First-principles data

crystal  symmetry  system  functional  remark  result  experiment
B2 GaRu  Pm-3m  -  GGA-PBEsol  -  average DOS within approximately ±0.2 eV of the Fermi level 0.890 states/eV per atom; mean Fermi velocity ⟨v_F⟩ 4.819 10⁵ m/s; polycrystalline shear modulus in the Voigt-Reuss-Hill approximation 103.0 GPa; aggregate Young's modulus Y (VRH) 268.7 GPa; stiffness matrix element C11 330.9 GPa; stiffness matrix element C12 176.8 GPa  -
NbZr2CN2  P3m1, trigonal  -  r²SCAN  -  average DOS within approximately ±0.2 eV of the Fermi level 0.304 states/eV per atom; polycrystalline shear modulus in the Voigt-Reuss-Hill approximation 172.3 GPa; aggregate Young's modulus Y (VRH) 425.5 GPa; stiffness matrix element C11 486.5 GPa; stiffness matrix element C12 136.8 GPa; stiffness matrix element C13 175.0 GPa  -
B2 RuTi  Pm-3m, cubic  -  PBEsol+SOC  -  average DOS within approximately ±0.2 eV of the Fermi level 0.262 states/eV per atom; mean Fermi velocity ⟨v_F⟩ 6.865 10⁵ m/s  -
LuLi  Pm-3m  -  r²SCAN  -  average DOS within approximately ±0.2 eV of the Fermi level 0.894 states/eV per atom; mean Fermi velocity ⟨v_F⟩ 3.752 10⁵ m/s; polycrystalline shear modulus in the Voigt-Reuss-Hill approximation 22.19 GPa; aggregate Young's modulus Y (VRH) 54.79 GPa; stiffness matrix element C11 53.68 GPa; stiffness matrix element C12 24.81 GPa  -
CrB-type NiB  -  (100) plane strained biaxially by -3.6%  DFT-LDA  -  average DOS within approximately ±0.2 eV of the Fermi level 0.300 states/eV per atom; mean Fermi velocity ⟨v_F⟩ 4.249 10⁵ m/s; total energy per atom referenced to zero strain 30.42 meV/atom; mean in-plane stress σ_∥ (positive = tensile) -18.89 GPa  -
Ga4Sr  I4/mmm, tetragonal  -  GGA-PBEsol  -  average DOS within approximately ±0.2 eV of the Fermi level 0.215 states/eV per atom  -
CuIrMoW  Pmm2, orthorhombic  -  r²SCAN  -  average DOS within approximately ±0.2 eV of the Fermi level 0.628 states/eV per atom; mean Fermi velocity ⟨v_F⟩ 4.311 10⁵ m/s; polycrystalline shear modulus in the Voigt-Reuss-Hill approximation 111.4 GPa; aggregate Young's modulus Y (VRH) 296.3 GPa; isotropically averaged Drude plasma energy 5.092 eV; orientationally averaged ρλ figure of merit 9.465 10⁻¹⁶ Ω m²  -
TaCoNiAl  P4mm  -  r²SCAN  -  average DOS within approximately ±0.2 eV of the Fermi level 0.593 states/eV per atom; mean Fermi velocity ⟨v_F⟩ 3.927 10⁵ m/s; polycrystalline shear modulus in the Voigt-Reuss-Hill approximation 100.5 GPa; aggregate Young's modulus Y (VRH) 259.9 GPa; stiffness matrix element C11 313.8 GPa; stiffness matrix element C12 155.8 GPa  -
Ti3W3Al2  R32  -  GGA-PBEsol  -  average DOS within approximately ±0.2 eV of the Fermi level 1.116 states/eV per atom; polycrystalline shear modulus in the Voigt-Reuss-Hill approximation 69.31 GPa; aggregate Young's modulus Y (VRH) 184.6 GPa; stiffness matrix element C11 271.5 GPa; stiffness matrix element C12 133.8 GPa; stiffness matrix element C13 139.5 GPa  -
D022 Al3Ta  I4/mmm, tetragonal  external pressure of 3 GPa  AM05  -  average DOS within approximately ±0.2 eV of the Fermi level 0.152 states/eV per atom; mean Fermi velocity ⟨v_F⟩ 3.554 10⁵ m/s  -
fcc La  -  (001) plane strained biaxially by +2%  GGA-PBE  -  average DOS within approximately ±0.2 eV of the Fermi level 1.974 states/eV per atom; mean Fermi velocity ⟨v_F⟩ 3.947 10⁵ m/s; isotropically averaged Drude plasma energy 5.116 eV; ω_p (basal plane) 5.125 eV; c-axis Drude plasma frequency 5.098 eV; orientationally averaged ρλ figure of merit 8.149 10⁻¹⁶ Ω m²  -
ordered Hf0.5Ti0.5N  R-3m, rhombohedral  -  r²SCAN  -  average DOS within approximately ±0.2 eV of the Fermi level 0.390 states/eV per atom; mean Fermi velocity ⟨v_F⟩ 6.453 10⁵ m/s  -
AlRu2Mo  Fm-3m, cubic  -  GGA-PBE  -  average DOS within approximately ±0.2 eV of the Fermi level 0.992 states/eV per atom; mean Fermi velocity ⟨v_F⟩ 2.347 10⁵ m/s  -
D022 Al3V  I4/mmm, tetragonal  (001) plane strained biaxially by +2%  RPBE  doubtful  average DOS within approximately ±0.2 eV of the Fermi level 0.211 states/eV per atom  -
beta-brass (ZnCu)  -  -  DFT-LDA  -  average DOS within approximately ±0.2 eV of the Fermi level 0.244 states/eV per atom; mean Fermi velocity ⟨v_F⟩ 13.60 10⁵ m/s  -
Al3Ir  P63/mmc, hexagonal  -  MS2  -  average DOS within approximately ±0.2 eV of the Fermi level 0.238 states/eV per atom  -
Al  Fm-3m, cubic  -  GGA-PBE  -  average DOS within approximately ±0.2 eV of the Fermi level 0.383 states/eV per atom; mean Fermi velocity ⟨v_F⟩ 14.92 10⁵ m/s; isotropically averaged Drude plasma energy 12.34 eV; orientationally averaged ρλ figure of merit 5.174 10⁻¹⁶ Ω m²  plasma energy = 14.75 eV (fcc, optical), product of resistivity and mean free path = 7.6 10⁻¹⁶ Ω m² (single crystal, by Fuchs' model, residual resistivity against thickness)
rock-salt ZnTe  Fm-3m, cubic  -  GGA-PBEsol  -  average DOS within approximately ±0.2 eV of the Fermi level 0.487 states/eV per atom; mean Fermi velocity ⟨v_F⟩ 6.774 10⁵ m/s; polycrystalline shear modulus in the Voigt-Reuss-Hill approximation 26.13 GPa; aggregate Young's modulus Y (VRH) 69.13 GPa; energy relative to zinc blende 240.0 meV/atom; ν_H 0.323  ZnTe (F-43m): shear modulus = 23.5 GPa, Young's modulus = 61 GPa (literature aggregate value), Poisson's ratio = 0.31
Ga2Y  P6/mmm, hexagonal  external pressure of 1 GPa  r²SCAN  -  average DOS within approximately ±0.2 eV of the Fermi level 0.353 states/eV per atom; mean Fermi velocity ⟨v_F⟩ 6.882 10⁵ m/s; isotropically averaged Drude plasma energy 4.820 eV; ω_p (basal plane) 5.081 eV; c-axis Drude plasma frequency 4.250 eV; orientationally averaged ρλ figure of merit 15.39 10⁻¹⁶ Ω m²  -
L12 Pd3Ti  Pm-3m, cubic  -  DFT-LDA  -  average DOS within approximately ±0.2 eV of the Fermi level 0.542 states/eV per atom; mean Fermi velocity ⟨v_F⟩ 2.147 10⁵ m/s  -
MoAg  Cmme, orthorhombic  -  TPSS  -  average DOS within approximately ±0.2 eV of the Fermi level 0.597 states/eV per atom; mean Fermi velocity ⟨v_F⟩ 5.616 10⁵ m/s  -
InAgAu  F-43m, cubic  -  GGA-PBEsol  -  average DOS within approximately ±0.2 eV of the Fermi level 0.390 states/eV per atom; mean Fermi velocity ⟨v_F⟩ 11.27 10⁵ m/s; polycrystalline shear modulus in the Voigt-Reuss-Hill approximation 1.68 GPa; aggregate Young's modulus Y (VRH) 5.01 GPa; stiffness matrix element C11 90.64 GPa; stiffness matrix element C12 87.82 GPa  -
gray tin (Sn)  -  +1% (001) biaxial strain, out-of-plane dimension fixed  r²SCAN  -  average DOS within approximately ±0.2 eV of the Fermi level 0.037 states/eV per atom; total energy per atom referenced to zero strain 2.105 meV/atom; mean in-plane stress σ_∥ (positive = tensile) 0.921 GPa  -
VNbCN  R3m  on the lattice of TiNbCN  GGA-PBEsol  -  average DOS within approximately ±0.2 eV of the Fermi level 0.445 states/eV per atom; mean Fermi velocity ⟨v_F⟩ 4.451 10⁵ m/s; isotropically averaged Drude plasma energy 4.986 eV; ω_p (basal plane) 5.554 eV; c-axis Drude plasma frequency 3.587 eV; orientationally averaged ρλ figure of merit 9.640 10⁻¹⁶ Ω m²  -
Zn2SrSb2  P-3m1, trigonal  same cell size and shape as CaZn2Sb2  PW91  doubtful  average DOS within approximately ±0.2 eV of the Fermi level 0.041 states/eV per atom  -
NiRh3  P-6m2, hexagonal  -  GGA-PBEsol  -  average DOS within approximately ±0.2 eV of the Fermi level 1.825 states/eV per atom; mean Fermi velocity ⟨v_F⟩ 2.799 10⁵ m/s; polycrystalline shear modulus in the Voigt-Reuss-Hill approximation 105.5 GPa; aggregate Young's modulus Y (VRH) 280.7 GPa; stiffness matrix element C11 445.6 GPa; stiffness matrix element C12 187.0 GPa  -
Ta2W3  R-3m, rhombohedral  -  optB88-vdW  -  average DOS within approximately ±0.2 eV of the Fermi level 0.413 states/eV per atom  -
In2Bi  Fm-3m, cubic  -  GGA-PBE  -  average DOS within approximately ±0.2 eV of the Fermi level 0.700 states/eV per atom; mean Fermi velocity ⟨v_F⟩ 5.454 10⁵ m/s  -
Ti2RuHfN4  P4mm, tetragonal  same cell size and shape as HfZrTi2N4  r²SCAN  -  average DOS within approximately ±0.2 eV of the Fermi level 0.544 states/eV per atom  -
Zn2CaSb2  P-3m1, trigonal  (0001) plane strained biaxially by -1.5%  GGA-PBEsol  -  average DOS within approximately ±0.2 eV of the Fermi level 0.033 states/eV per atom; total energy per atom referenced to zero strain 3.790 meV/atom; mean in-plane stress σ_∥ (positive = tensile) -1.704 GPa  -
HfTi2C2N  I4mm, tetragonal  -  PW91  -  average DOS within approximately ±0.2 eV of the Fermi level 0.261 states/eV per atom  -
ReB2  R-3m, rhombohedral  -  rev-vdW-DF2  -  average DOS within approximately ±0.2 eV of the Fermi level 0.276 states/eV per atom  -